Simulation summary

crystal	measured	method	ΔE_f [eV atom⁻¹]
monoclinic KClO3	formation enthalpy -397.7 kJ/mol (298.15 K, National Bureau of Standards evaluation of thermochemical measurements)	DFT-PBE	-0.73